Calculated properties

crystal, symmetry, case, method, remark, result, measured
RuRhAl₂, #10, P2/m ordered phase, SevenNet-l3i5 (machine-learned potential), -, G_H 73.58 GPa; Young's modulus E in the Hill approximation 196.9 GPa; ω_max(Γ) of the simulation cell 327.6 cm^-1; energy difference ΔE with respect to the Pm ordered configuration -2.899 meV/atom; Poisson's ratio from the Hill-averaged bulk and shear moduli 0.338; aggregate compressional wave velocity V_P 6.157 km/s, -
LiZn₂, #191, -, PET-OMAD-S (machine-learned potential), -, G_H 30.87 GPa; Young's modulus E in the Hill approximation 79.14 GPa; second-order elastic constant C11 136.2 GPa; second-order elastic constant C12 34.12 GPa; second-order elastic constant C13 23.02 GPa; second-order elastic constant C33 114.8 GPa, -
MgZnSn₂O₆, #146, -, MACE-MPA-0 (machine-learned potential), -, G_H 57.73 GPa; Young's modulus E in the Hill approximation 153.1 GPa; second-order elastic constant C11 269.2 GPa; second-order elastic constant C12 125.2 GPa; second-order elastic constant C13 84.12 GPa; second-order elastic constant C33 215.8 GPa, -
Na2Ag2SeTe, P4mm, -, PET-OMat-S (machine-learned potential), -, G_H 13.89 GPa; Young's modulus E in the Hill approximation 36.43 GPa; second-order elastic constant C11 58.85 GPa; second-order elastic constant C12 11.95 GPa; second-order elastic constant C13 24.14 GPa; second-order elastic constant C33 52.34 GPa, -
Al₃NAsSb, #156, -, DFT-PBEsol, doubtful: the cell is unstable against strain in DFT, G_H 21.88 GPa; Young's modulus E in the Hill approximation 59.21 GPa; second-order elastic constant C11 80.86 GPa; second-order elastic constant C12 49.91 GPa; second-order elastic constant C13 50.84 GPa; second-order elastic constant C33 171.4 GPa, -
Sr₂FeSeO₆, #225, -, PET-OMat-S (machine-learned potential), -, G_H 66.36 GPa; Young's modulus E in the Hill approximation 169.3 GPa; second-order elastic constant C11 198.3 GPa; second-order elastic constant C12 89.22 GPa; second-order elastic constant C44 75.68 GPa, -
Co₂PdSi₆, #164, -, PET-OMat-S (machine-learned potential), -, G_H 45.90 GPa; Young's modulus E in the Hill approximation 124.2 GPa; second-order elastic constant C11 206.6 GPa; second-order elastic constant C12 109.2 GPa; second-order elastic constant C13 113.8 GPa; second-order elastic constant C33 180.0 GPa, -
ZnCd₃Se₄, #215, -, Stillinger-Weber (force field), -, G_H 31.63 GPa; Young's modulus E in the Hill approximation 80.19 GPa; second-order elastic constant C11 91.61 GPa; second-order elastic constant C12 40.43 GPa; second-order elastic constant C44 36.45 GPa; Poisson's ratio from the Hill-averaged bulk and shear moduli 0.268, -
Mg4TiSiO8, P3m1, -, PET-OMat-S (machine-learned potential), -, G_H 49.84 GPa; Young's modulus E in the Hill approximation 129.2 GPa; second-order elastic constant C11 144.1 GPa; second-order elastic constant C12 75.63 GPa; second-order elastic constant C13 61.04 GPa; second-order elastic constant C33 299.7 GPa, -
HgZn₇S₆Se₂, #8, -, SevenNet-l3i5+D3(BJ) (machine-learned potential), -, G_H 23.57 GPa; Young's modulus E in the Hill approximation 63.46 GPa, -
BaTiO₂S, #123, -, MACE-MPA-0+D3(BJ) (machine-learned potential), -, G_H 67.46 GPa; Young's modulus E in the Hill approximation 170.8 GPa; second-order elastic constant C11 208.4 GPa; second-order elastic constant C12 138.7 GPa; second-order elastic constant C13 49.83 GPa; second-order elastic constant C33 212.8 GPa, -
Pb₂BiTaO₆, #53, -, vdW-DF-C09, -, G_H 44.78 GPa; Young's modulus E in the Hill approximation 119.7 GPa; Poisson's ratio from the Hill-averaged bulk and shear moduli 0.337; aggregate compressional wave velocity V_P 4.306 km/s; polycrystalline shear wave velocity 2.137 km/s; elastic Debye temperature θ_D 288.0 K, -
Cd₃Hg₃Zn₂Se₈, #35, -, Stillinger-Weber (force field), -, G_H 25.94 GPa; Young's modulus E in the Hill approximation 67.49 GPa; Poisson's ratio from the Hill-averaged bulk and shear moduli 0.301; aggregate compressional wave velocity V_P 3.701 km/s; polycrystalline shear wave velocity 1.976 km/s; elastic Debye temperature θ_D 220.2 K, -
YGaAl₂N₄, #111, -, PET-OMAD-S (machine-learned potential), -, G_H 47.60 GPa; Young's modulus E in the Hill approximation 130.2 GPa; second-order elastic constant C11 208.2 GPa; second-order elastic constant C12 140.6 GPa; second-order elastic constant C13 139.2 GPa; second-order elastic constant C33 215.1 GPa, -
ilmenite zinc metastannate, -, -, DFT-PBEsol, -, G_H 44.46 GPa; Young's modulus E in the Hill approximation 122.2 GPa; second-order elastic constant C11 293.6 GPa; second-order elastic constant C12 150.1 GPa; second-order elastic constant C13 99.03 GPa, -
MgLa₆Si, #123, -, PET-OMAD-S (machine-learned potential), -, G_H 13.42 GPa; Young's modulus E in the Hill approximation 36.02 GPa; second-order elastic constant C11 52.66 GPa; second-order elastic constant C12 35.40 GPa; second-order elastic constant C13 28.50 GPa; second-order elastic constant C33 51.91 GPa, -
Ag, Fm-3m, -, EAM (force field), -, G_H 29.83 GPa; Young's modulus E in the Hill approximation 81.68 GPa; second-order elastic constant C11 124.7 GPa; second-order elastic constant C12 93.77 GPa; second-order elastic constant C44 46.22 GPa; Poisson's ratio from the Hill-averaged bulk and shear moduli 0.369, "shear modulus = 28.6 GPa, Young's modulus = 80 GPa (bulk), C11 = 124 GPa (fcc, 298 K), C12 = 93 GPa (single crystal, 300 K), C44 = 45.5 GPa (fcc, single crystal), Poisson's ratio = 0.367 (isotropic)"
MnCoPt₃Pd₃, #115, -, PET-OMat-S (machine-learned potential), -, G_H 66.19 GPa; Young's modulus E in the Hill approximation 176.1 GPa; second-order elastic constant C11 225.6 GPa; second-order elastic constant C12 145.3 GPa; second-order elastic constant C13 146.5 GPa; second-order elastic constant C33 227.7 GPa, -
Ag2MgHgAs2S6, P1, -, PET-OMat-S (machine-learned potential), -, G_H 13.97 GPa; Young's modulus E in the Hill approximation 35.82 GPa; Poisson's ratio from the Hill-averaged bulk and shear moduli 0.282; aggregate compressional wave velocity V_P 3.134 km/s; polycrystalline shear wave velocity 1.728 km/s; elastic Debye temperature θ_D 201.2 K, -
Cu₄In₃GaO₈, #10, -, MACE-MPA-0 (machine-learned potential), -, G_H 37.27 GPa; Young's modulus E in the Hill approximation 101.2 GPa; Poisson's ratio from the Hill-averaged bulk and shear moduli 0.358; aggregate compressional wave velocity V_P 5.266 km/s; polycrystalline shear wave velocity 2.478 km/s; elastic Debye temperature θ_D 347.7 K, -
CoAl₂Cu, #187, -, PET-OMat-S (machine-learned potential), -, G_H 57.20 GPa; Young's modulus E in the Hill approximation 148.9 GPa; second-order elastic constant C11 194.1 GPa; second-order elastic constant C12 96.08 GPa; second-order elastic constant C13 70.72 GPa; second-order elastic constant C33 268.0 GPa, -
cadmium telluride (CdTe), -, -, PET-OMAD-S (machine-learned potential), -, G_H 13.58 GPa; Young's modulus E in the Hill approximation 36.66 GPa; second-order elastic constant C11 51.54 GPa; second-order elastic constant C12 35.43 GPa; second-order elastic constant C44 19.25 GPa, "shear modulus = 13.9 GPa (polycrystal), Young's modulus = 37 GPa (zincblende), C11 = 53.5 GPa (cubic), C12 = 37.4 GPa (single crystal, 300 K), C44 = 19.9 GPa (cubic, single crystal)"
Ni₂GeSi, #11, -, MACE-MPA-0 (machine-learned potential), -, G_H 65.95 GPa; Young's modulus E in the Hill approximation 172.5 GPa; Poisson's ratio from the Hill-averaged bulk and shear moduli 0.308; aggregate compressional wave velocity V_P 5.817 km/s; polycrystalline shear wave velocity 3.064 km/s; elastic Debye temperature θ_D 435.0 K, -
Y₂TaNbO₈, #3, -, MACE-MPA-0 (machine-learned potential), -, G_H 61.56 GPa; Young's modulus E in the Hill approximation 160.8 GPa; Poisson's ratio from the Hill-averaged bulk and shear moduli 0.306; aggregate compressional wave velocity V_P 5.907 km/s; polycrystalline shear wave velocity 3.124 km/s; elastic Debye temperature θ_D 445.4 K, -
Ta₂NbN₃, #174, -, PET-OMAD-S (machine-learned potential), -, G_H 167.6 GPa; Young's modulus E in the Hill approximation 420.2 GPa; second-order elastic constant C11 467.0 GPa; second-order elastic constant C12 209.8 GPa; second-order elastic constant C13 151.8 GPa; second-order elastic constant C33 602.7 GPa, -
Zn4S2SeTe, Pmm2, -, Stillinger-Weber (force field), -, G_H 29.93 GPa; Young's modulus E in the Hill approximation 80.53 GPa; Poisson's ratio from the Hill-averaged bulk and shear moduli 0.345; aggregate compressional wave velocity V_P 5.116 km/s; polycrystalline shear wave velocity 2.488 km/s; elastic Debye temperature θ_D 293.3 K, -
Mg₄Sn₂SiGeO₁₂, #146, -, MACE-MPA-0 (machine-learned potential), -, G_H 102.2 GPa; Young's modulus E in the Hill approximation 258.3 GPa; second-order elastic constant C11 330.7 GPa; second-order elastic constant C12 120.2 GPa; second-order elastic constant C13 109.3 GPa; second-order elastic constant C33 300.7 GPa, -
ScY₂InO₆, #146, -, MACE-MPA-0 (machine-learned potential), -, G_H 62.76 GPa; Young's modulus E in the Hill approximation 164.4 GPa; second-order elastic constant C11 256.9 GPa; second-order elastic constant C12 132.7 GPa; second-order elastic constant C13 90.02 GPa; second-order elastic constant C33 186.2 GPa, -
IrNiRuSi6, Imm2, -, PET-OMat-S (machine-learned potential), -, G_H 39.41 GPa; Young's modulus E in the Hill approximation 109.3 GPa, -
3R-silver aluminum oxide, -, -, DFT-PBE, -, G_H 58.63 GPa; Young's modulus E in the Hill approximation 155.7 GPa; second-order elastic constant C11 276.3 GPa; second-order elastic constant C12 77.80 GPa; second-order elastic constant C13 55.61 GPa, -
InGaPAs, #25, -, DFT-PBEsol, -, G_H 36.48 GPa; Young's modulus E in the Hill approximation 92.75 GPa; Poisson's ratio from the Hill-averaged bulk and shear moduli 0.271; Vickers hardness predicted by an empirical model 5.509 GPa; aggregate compressional wave velocity V_P 4.806 km/s, -
Zn6S2Se3Te, Cm, -, Stillinger-Weber (force field), -, G_H 32.70 GPa; Young's modulus E in the Hill approximation 86.46 GPa, -